HSE06+D3(BJ) predicts that a (110)-oriented surface of zinc blende CuCl (9.6 Å thin film) has an ionisation energy of 6.47 eV.
DFT (PBE) gives Mg3SnGe2Si2N8 (P1) a calculated E_g of 1.82 eV.
HSE06@PBE gives a (11-20)-oriented surface of CuPt-type InAlP2 (4.0 Å thin film) an electron affinity of 3.40 eV.
PET-OMat-S (machine-learned potential) gives Pd2Pt4Ge3 (Amm2) (remark: doubtful: the cell and its end members may not have kept one structure) a ΔH_mix relative to Pt2Ge (P-62m) and Pd2Ge (P-62m) of -35.75 meV/atom.
r2SCAN meta-GGA gives a neutral Sn vacancy in spinel Zn2SnO4 (Fd-3m) (28-atom cell) a total spin moment per cell of 4.001 μB and a maximum local spin moment of 0.642 μB.
GFN1-xTB (tight binding) predicts that Y2InGa9N12 (P1) has a highest Γ-point phonon frequency of the simulation cell of 563.9 cm^-1 and a ΔH_mix relative to InGa3N4 (Pm) and YGa3N4 (Pm) of -56.52 meV/atom.
r2SCAN meta-GGA gives Li4Zn4AsP3 (P-43m) a total (electronic + ionic) dielectric constant of 14.6.
HSE06@PBE predicts that a (001)-oriented surface of scheelite-type PbMoO4 (12.3 Å thin film) has a calculated E_g (direct) of 4.247 eV.
DFT (PBE) gives Zr substituting for Hf in C14 HfAl2 (P63/mmc) (1 in 12) a N(E) within ~0.4 eV of E_F of 0.345 states/eV per atom.
HSEsol gives a (100)-oriented surface of In2AsSb (Pmn2_1) (6.8 Å thin film) a calculated E_g (direct) of 0.881 eV. When InAs0.50Sb0.50 (alloy, zinc blende, F-43m) is measured, the band gap is 0.11 eV (film, 5 K, magneto-infrared transmission).
PBEsol+D3(BJ) predicts that a freestanding sheet of Sn2AsPCl2 (Pm) (3-layer-thick film) (remark: doubtful) has an electron affinity of 4.05 eV.
DFT (PBE) predicts that TaMn2Al (Fm-3m) (remark: doubtful: it includes the strain energy of another functional's geometry) has a formation enthalpy of -0.28 eV atom⁻¹.